Computed values

Compound  Space group  System  Method  Remark  Result  lab value
(11-20) layered alpha-lithium aluminate surface  -  7.0 Å thick film  GGA-PBE  -  ionization energy 5.7 eV  -
CuCo  #187  -  GGA-PBE  -  cell parameter a 2.497 Å; unit-cell edge length c 4.271 Å; volumetric mass density 8.819 g cm⁻³; mean nearest-neighbour (NN) spacing 2.497 Å; shortest interatomic distance d_min 2.497 Å  -
CSi3  #156  As_Si (site 6 of 6), substituted fraction x = 1/24  PET-OMat-S (machine-learned potential)  -  energy of substitution 0.2 eV  -
CoNi2Si6  I4/mmm  (100) surface, 5.7 Å film  GGA-PBE  -  work function Φ 4.9 eV  -
MoSeTe  #8  free-standing 2D crystal, 1L  r²SCAN  doubtful: it includes the strain energy of another functional's geometry  E_form -0.5 eV/atom  -
Ag3Cu3Sn2  Pm  -  GGA-PBEsol  -  cell parameter a 4.840 Å; b-axis length 4.439 Å; unit-cell edge length c 6.000 Å; conventional unit cell angle β 91.23 degrees  -
In5Ga2P7  Cm  neutral In vacancy (site 3 of 3), 28-atom cell  GGA-PBEsol  doubtful: the moment doesn't fit the electron count, so bands are partly filled on this k-mesh  net spin magnetic moment per cell 0.683 μB; largest on-site spin moment 0.110 μB  -
Zn4S3Se  P3m1  As substituting for Se (site 1 of 2), 16.7% As  GGA-PBE  -  cell parameter a 3.885 Å; unit-cell edge length c 25.61 Å; average distance from the dopant site to its 4 nearest neighbors 2.411 Å; relative change in volume per atom -0.093 %  -
delafossite CuYO2  R-3m  Cd substituting for Cu, 14.3% Cd  GGA-PBEsol  -  cell parameter a 3.488 Å; unit-cell edge length c 17.29 Å; average distance from the dopant site to its 2 nearest neighbors 2.197 Å; relative change in volume per atom 0.821 %  -
ordered YSc0.5Ga0.5AlN3  #5  -  GGA-PBEsol  -  avg. distance from Sc to its 6 NNs 2.247 Å; avg. distance from Ga to its 6 NNs 2.238 Å  -
GeSb2S2Te2  #160  free-standing 2D crystal, 1L  LDA  -  E_form -0.1 eV/atom  -
(010) TaTiSi4 surface  #38  3.5 Å thick film  r²SCAN  -  theoretical band gap Eg 0.0 eV  -
Ga3YO6  #146  -  r²SCAN  doubtful: it includes the strain energy of another functional's geometry  E_form -2.5 eV/atom  -
ordered In0.5Ga0.5Te  #140  Sn_Ga, substituted fraction x = 1/8  PET-OMat-S (machine-learned potential)  -  energy of substitution 0.6 eV  -
(10-10) CuTa surface  #166  4.0 Å thick film  GGA-PBE  -  DOS within ~0.2 eV of EF 0.909 states/eV per atom  -
(110) L21 InMnNi2 surface  -  8.6 Å thick film  GGA-PBE  -  mean nearest-neighbour (NN) spacing 2.533 Å; slab thickness between the outermost nuclei 7.136 Å; shortest interatomic distance d_min 2.478 Å  -
CoCd3S4  #38  -  PET-OMat-S (machine-learned potential)  -  E_form -0.5 eV/atom  -
(001) rutile germanium dioxide surface  -  5.8 Å thick film  GGA-PBEsol  -  theoretical band gap Eg 2.3 eV  bulk GeO2 (rutile, P42/mnm): band gap = 4.68 eV (10 K, optical absorption)
(100) double perovskite ReSr2LiO6 surface  #87  11.0 Å thick film  GGA-PBEsol  -  mean nearest-neighbour (NN) spacing 1.960 Å; slab thickness between the outermost nuclei 11.08 Å; shortest interatomic distance d_min 1.748 Å  -
iron monoaluminide (FeAl)  #221  (110)-oriented surface, 8.1 Å thick film  GGA-PBE  -  work function Φ 4.5 eV  -
pyrite palladium diselenide  -  -  LDA  -  DOS within ~0.4 eV of EF 0.555 states/eV per atom  -
(001) WPbS4 surface  #88  7.8 Å thick film  r²SCAN  -  ionization energy 6.3 eV  -
NbTa2C3  #71  -  PET-OMAD-S (machine-learned potential)  -  Voigt–Reuss–Hill shear modulus 148.8 GPa; Young's modulus E in the Hill approximation 382.6 GPa; Poisson's ratio (Voigt–Reuss–Hill average) 0.285; polycrystalline longitudinal sound velocity 6.328 km/s; speed of sound (shear waves, polycrystal) 3.467 km/s; Debye characteristic temperature from elastic data 517.9 K  -
AlBeB  -  thin film exposing the (110) face, ≈9 Å thick, Al → Zn substitution at the outermost Al sites  PBEsol+D3  -  work function Φ 5.0 eV  -